Calculated properties

compound  space group  system  theory  V/N [Å3/atom]  measured
Sr4Mo4O11  P4/mmm, #123  -  r²SCAN  13.2  -
Al2CS  R-3m, #166  -  r²SCAN+rVV10  15.5  -
Ti2V4O9  P-3c1, #165  -  HSE  10.2  -
Mn2As2O7  C2/m, #12  -  r²SCAN+U  12.7  volume 12.57 Å³/atom (295 K, diffraction)
Ag2CuTaTe4  P-42m, #111  -  r²SCAN+rVV10  29.7  -
AcSi  Pnma, #62  -  r²SCAN  28.8  -
SrMn2F6  P-31m, #162  -  r²SCAN+U  15.3  -
Fe5CoGa2  P-4m2, #115  -  r²SCAN  12.0  -
Na4SnO4  P-1, #2  -  r²SCAN  14.8  volume 15.05 Å³/atom (293 K, diffraction)
CaSnTe2  R-3m, #166  -  r²SCAN+rVV10  32.4  -
Gd3MnO7  Cmcm, #63  -  r²SCAN  12.4  -
ordered Ta0.75Nb0.25VO5  Pm, #6  -  r²SCAN  16.4  -
La4MgMo2O12  P-1, #2  -  r²SCAN+U  12.6  -
GeSe  R-3m, #166  -  r²SCAN+rVV10  23.7  GeSe (Pnma): volume 22.91 Å³/atom (diffraction)
FeNiP  P-62m, #189  -  r²SCAN  11.2  -
MgMo3S4  P-1, #2  -  r²SCAN+rVV10  17.5  -
L21 Ni2TiIn  -  -  revTPSS  13.7  -
MoCoSi  Pnma, #62  -  r²SCAN  12.4  -
ScPd7  Fm-3m, #225  -  r²SCAN  15.3  -
CsSrPO4  P21/m, #11  -  r²SCAN  18.5  -
L10 MnPt  -  -  r²SCAN  14.7  volume 14.66 Å³/atom (diffraction)
EuIr2Si2  I4/mmm, #139  -  r²SCAN  17.1  volume 16.78 Å³/atom (diffraction)
BaZn2O3  Immm, #71  no spin  r²SCAN  13.3  -
V2Mo2O11  R-3m  -  r²SCAN+U  14.1  -